1. GaAlN2 (space group Cm), +1% uniaxial strain along [010]: HSE06@PBE calculated direct gap E$_g$,dir 4.272 eV
2. MgCdZnO$_3$ (space group Imm2, orthorhombic), under uniaxial strain of -3% in the [100] direction: DFT-PBE calculated VBM–CBM gap 0.70 eV
3. Sn3Ge3N8 (space group R-3m): GLLB-SC (remark: doubtful) directionally averaged hole effective mass (harmonic mean) 1.218 m₀
4. ZrMnCoAl (space group F$\bar{4}$3m, cubic): DFT-PBE D$_{calc}$ 6.843 g/cc, mean NN distance 2.635 Å, cell parameter a 6.085 Å, average nearest-neighbor distance at the 8-coordinate Zr site 2.635 Å
5. Na2In2S3 (space group C2/m), +1.6% biaxial strain in the (010) plane: DFT-PBE V/N 26.1 Å3/atom
6. B2 NbRu (space group Pm$\bar{3}$m, cubic): PW91 density of states N(E) averaged over approximately E$_F$ ± 0.2 eV 1.591 states/eV per atom, ⟨v$_F$⟩ 3.095 10⁵ m/s
7. CoNiCu2 (space group Pmm2), +0.5% uniaxial strain along [001]: EAM (force field) ΔE vs. the undeformed cell 0.164 meV atom⁻¹, stress along the uniaxial loading direction (positive for tension) 0.908 GPa
8. LaIn2 (space group Imma): DFT-r2SCAN ΔE$_f$ -0.67 eV/atom
9. Fe2MnNi (space group P2/m): DFT (LDA) density of states N(E) averaged over approximately E$_F$ ± 0.2 eV 1.456 states/eV per atom, ⟨v$_F$⟩ 2.443 10⁵ m/s, spin polarization near the Fermi level 5.56 %, largest on-site spin moment 1.228 μ_B
10. yttrium manganese niobium germanide (YMn3Nb3Ge6) (space group #183), (0001) biaxial strain, ε = +0.8%: DFT-PBEsol out-of-plane strain normal to (0001) -0.426 %
11. tantalum ditelluride, free-standing 2D crystal: DFT-PBEsol (remark: without LO-TO splitting) highest Γ-point phonon frequency 212 cm^-1
12. TiCoNi$_2$Al$_2$ (space group P3m1, trigonal), under biaxial strain of +3% in the (0001) plane, other dimensions fixed: LDA (VWN) density of states N(E) averaged over approximately E$_F$ ± 0.2 eV 0.847 states/eV per atom
13. Ca$_2$TiFeO$_6$ (space group P4/mmm, tetragonal): PET-OMat-S (machine-learned potential) (remark: without LO-TO splitting) highest Γ-point phonon frequency 800 cm^-1
14. InGaP2 (space group Pmn21): DFT-PBEsol V/N 22.6 Å3/atom
15. AgCu7O4 (space group P2/m): DFT-PBEsol ΔE$_f$ -0.38 eV/atom
16. FeSi-type osmium monosilicide (space group P2$_1$3, cubic): DFT-PBEsol calculated direct gap E$_g$,dir 0.560 eV [measured: band gap 0.34 eV (direct)]
17. NbW (space group I4$_1$/amd, tetragonal): DFT-PBEsol (remark: doubtful: it includes the strain energy of another functional's geometry) relative energy vs. Cmmm ordering 0.329 meV atom⁻¹
18. VNbCN (space group R3m), -2.4% biaxial strain in the (0001) plane, other dimensions held: PBE+D2 density of states N(E) averaged over approximately E$_F$ ± 0.2 eV 0.412 states/eV per atom, ⟨v$_F$⟩ 4.812 10⁵ m/s
19. fcc nickel: AM05 magnetic moment 0.58 μB per atom [measured: saturation moment per atom 0.6 μB (fcc)]
20. AuCuMg2Si2 (space group F222): MACE-MPA-0 (machine-learned potential) (remark: without LO-TO splitting) highest Γ-point phonon frequency 310 cm^-1
21. SnSi$_7$C$_8$ (space group P3m1, trigonal), +3% [0001]/[1$\bar{1}$00] shear strain: GFN1-xTB (tight binding) ΔE vs. the undeformed cell 3.225 meV atom⁻¹, stress in shear 2.996 GPa
22. iron phosphorus trisulfide (space group C2/m, monoclinic), under biaxial strain of +2.4% in the (001) plane: DFT-r2SCAN (remark: not the ground state) largest on-site spin moment 3.340 μ_B [measured: unstrained FePS3 (monoclinic layered, C2/m): ordered moment 4.52 μB (single crystal, for Fe, 2 K, single-crystal neutron diffraction)]
23. SbVAs2F2 (space group No. 187), (0001) biaxial strain, ε_∥ = -4.5%, ε_⊥ = 0: PBE+D3(BJ) mean NN distance 2.501 Å, shortest F nearest-neighbour distance 2.411 Å, longest center-to-vertex distance in the F coordination polyhedron 2.411 Å
24. Si2GeSn (space group Pm), +3% biaxial strain in the (010) plane: PET-MAD-S 1.6 (machine-learned potential) lowest zone-center optical phonon frequency (negative if imaginary) 53.37 cm^-1
25. gallium nitride (space group P6$_3$/mmc, hexagonal): r2SCAN+D3(BJ) (remark: doubtful: it includes the strain energy of another functional's geometry) total energy per atom referenced to the wurtzite (B4) structure 540.7 meV atom⁻¹
26. Nb$_3$V$_3$As$_2$ (space group R32, rhombohedral), under uniaxial strain of +1.6% in the [11$\bar{2}$0] direction: DFT (LDA) ΔE vs. the undeformed cell 2.632 meV atom⁻¹, stress along the uniaxial loading direction (positive for tension) 3.763 GPa
27. VW$_3$Ge$_4$Si$_4$ (space group Imm2, orthorhombic), at 2.5 GPa: DFT-PBE density of states N(E) averaged over approximately E$_F$ ± 0.4 eV 0.284 states/eV per atom
28. Ag$_6$SiWO$_8$ (space group R3, rhombohedral): DFT-PBEsol (remark: doubtful: it includes the strain energy of another functional's geometry) ΔE$_f$ -1.00 eV/atom
29. ZrTi2Nb2N5 (space group R3m): DFT-PBEsol (remark: doubtful: it includes the strain energy of another functional's geometry) ΔE$_f$ -1.58 eV/atom
30. corundum-type indium oxide: r2SCAN+D3(BJ) electron effective mass m* 0.19 m₀ [measured: In2O3 (cubic, Ia-3): electron mass 0.3 m_e]
31. SiGe5N8 (space group Pm): DFT-PBEsol (remark: doubtful) directionally averaged hole effective mass (harmonic mean) 7.286 m₀
32. cubic SrTiO3 (space group Pm-3m), +2% biaxial strain in the (111) plane: PET-MAD-S 1.6 (machine-learned potential) ΔE vs. the undeformed cell 10.50 meV atom⁻¹, avg. in-plane stress (+ = tension) 6.880 GPa